r2SCAN+rVV10 predicts that rhombohedral ScBiSeTe2 (space group R-3m, no. 166) has a cell volume per atom of 31 Å3/atom. rigid-ion Morse (force field) gives orthorhombic GeO2 (germanium oxide) (space group Fddd, no. 70) a cell volume per atom of 10 Å3/atom. In the lab, GeO2 (P42/mnm) shows a volume of 9.23 Å³/atom (diffraction). CHGNet 0.3.0+D3(BJ) (machine-learned potential) gives MgBeGe2P4 (space group I-4) (-2.4% biaxial strain in the (001) plane) a cell volume per atom of 19 Å3/atom. DFT (r2SCAN) gives tetragonal ZnSrAsF (space group P4/nmm, no. 129) a cell volume per atom of 19 Å3/atom. DFT (r2SCAN) predicts that LaHf2NbO8 (space group I-4) has a cell volume per atom of 12 Å3/atom. DFT (PBEsol) gives trigonal BaAl2Si2O8 (barium aluminum silicate) (space group P-3, no. 147) a cell volume per atom of 15 Å3/atom. Experiment gives BaAl2Si2O8 (P21/c) a volume of 14.31 Å³/atom (diffraction). MACE-MPA-0 (machine-learned potential) gives tetragonal Al5GaAg (space group P4/mmm, no. 123) a cell volume per atom of 18 Å3/atom. hybrid DFT (HSE06) gives Pd4S (space group P-421c) (+3.6% uniaxial strain along [100]) a cell volume per atom of 15 Å3/atom. Stillinger-Weber (force field) gives trigonal Zn4Hg3CdS8 (space group P3m1, no. 156) a cell volume per atom of 22 Å3/atom. MS1 predicts that tetragonal TlKH2I4 (space group I422, no. 97) has a cell volume per atom of 36 Å3/atom. r2SCAN-L predicts that tetragonal GaCuNb4 (space group I422, no. 97) has a cell volume per atom of 17 Å3/atom. MACE-MPA-0 (machine-learned potential) predicts that rhombohedral SnHfPb2O6 (space group R3, no. 146) (remark: doubtful: it relaxed to a cell whose proportions differ from the given one's by over 8%) has a cell volume per atom of 19 Å3/atom. WC gives tetragonal TlPO4 (thallic phosphate) (space group I-4, no. 82) a cell volume per atom of 16 Å3/atom. When TlPO4 (Cmcm) is measured, the volume is 12.73 Å³/atom (diffraction). HSE03 gives CaHOAt (space group C2/m) a cell volume per atom of 23 Å3/atom. DFT (LDA) predicts that Ru3Ir (space group P63/mmc) has a cell volume per atom of 13 Å3/atom. PET-OMAD-S (machine-learned potential) predicts that BaGa3Cd (space group I4mm) has a cell volume per atom of 23 Å3/atom. SG4 predicts that orthorhombic W3RuO8 (space group Immm, no. 71) has a cell volume per atom of 11 Å3/atom. SevenNet-l3i5 (machine-learned potential) gives cubic GaAuZr6 (space group Pm-3, no. 200) a cell volume per atom of 21 Å3/atom. DFT (r2SCAN) predicts that trigonal Hf6CO2 (space group P-31m, no. 162) has a cell volume per atom of 16 Å3/atom. DFT (r2SCAN) predicts that hexagonal Zr4C2SSe (space group P-6m2, no. 187) has a cell volume per atom of 16 Å3/atom. optPBE-vdW predicts that TiSn3S3Se5 (space group P3m1) (-0.8% uniaxial strain along [1-100]) has a cell volume per atom of 25 Å3/atom. DFT (PBEsol) gives trigonal In4P2AsSb (space group P3m1, no. 156) (P = 2 GPa) a cell volume per atom of 27 Å3/atom. PET-OMat-S (machine-learned potential) gives orthorhombic GaRuMg (space group Pmmm, no. 47) a cell volume per atom of 19 Å3/atom. DFT (PBEsol) gives AlBNP (space group Pmc21) (+3% biaxial strain in the (100) plane) a cell volume per atom of 12 Å3/atom.